Computed values

Rb2FBr (space group P4/mbm, tetragonal) by SevenNet-0 (machine-learned potential) => cell volume per atom 32.3 Å^3/atom
full-Heusler Co2MnSi by GGA-PBEsol => unit cell dimension a 5.560 Å, ρ_calc 7.764 g/cm³, average nearest-neighbor distance 2.407 Å, shortest nearest-neighbor distance 2.407 Å [measured: a = 5.654 Å]
Mn2FeCo5 (space group I4/mmm, tetragonal) by MACE-MPA-0 (machine-learned potential) => bulk modulus 174 GPa
ordered In0.75Ga0.25Te0.25Se0.75 (space group P3m1, trigonal), Si atom occupying an In lattice site (next to 1 In and 3 Se), 16.7% Si doping by PBEsol+D3(BJ) (remark: doubtful) => total magnetic moment per cell 0.180 μ_B, maximum site-projected spin moment 0.042 μ_B
ZrTaC2 (space group P4/mmm) by GGA-PBEsol => ρ_calc 10.49 g/cm³, average nearest-neighbor distance 2.262 Å, average bond length from Zr to its 6 closest atoms 2.272 Å, average bond length from Ta to its 6 closest atoms 2.272 Å
LaAu2Si2 (space group I4/mmm) by GGA-PBE => DOS near EF (about ±0.4 eV) 0.290 states/eV per atom
Co2FeAl (space group P4/mmm, tetragonal) by rVV10 (remark: doubtful: it includes the strain energy of another functional's geometry) => formation energy -0.32 eV/atom [measured: Co2FeAl (alloy, Pm-3m): formation enthalpy -90 kJ/mol (298 K, high-temperature direct synthesis calorimetry)]
Al6PAs5 (space group P3m1, trigonal) by HSE06 hybrid DFT => theoretical largest gap near EF 2.079 eV, theoretical HOMO-LUMO gap 2.079 eV
(11-20)-oriented NiPt surface (space group R-3m, rhombohedral), t_film = 8.1 Å by GGA-PBE => average nearest-neighbor distance 2.553 Å, distance between the top and bottom atomic planes of the slab 6.698 Å, shortest nearest-neighbor distance 2.485 Å
ScAl2N3 (space group Immm, orthorhombic), B atom occupying an Al lattice site, 1/10 substitution by r2SCAN meta-GGA (remark: doubtful: the result may have an error that comes from the set-up or the analysis) => doped-site bond distance d_avg, averaged over the 6 nearest neighbours 1.968 Å
(10-10)-oriented CdI2-type PdTe2 surface, t_film = 14.2 Å by RPBE => DOS near EF (about ±0.2 eV) 0.368 states/eV per atom
TiAl (space group Pmmm, orthorhombic), In atom occupying an Al lattice site (next to 7 Al and 5 Ti), 1/12 substitution by GGA-PBEsol => unit cell dimension a 3.059 Å, b-axis length 3.792 Å, unit-cell parameter c 8.558 Å, doped-site bond distance d_avg, averaged over the 12 nearest neighbours 2.917 Å, change in average atomic volume 1.604 %
(11-20)-oriented GeSiC surface (space group P3m1, trigonal), t_film = 6.6 Å by GGA-PBEsol => E_vac − EF 4.55 eV
Zr3WO8 (space group P1) by GGA-PBE => cell volume per atom 11.6 Å^3/atom
ordered Mg0.5Zn0.5O (space group P-4m2, tetragonal), neutral missing O atom, 32 atoms/cell by DFT-LDA => average outward relaxation of the first-neighbor shell around the defect -0.109 Å, maximum displacement of a host atom from its unrelaxed position 0.252 Å
beta-tin Si (space group I41/amd, tetragonal), As on a lattice site, 1/32 substitution by revPBE => DOS near EF (about ±0.4 eV) 0.381 states/eV per atom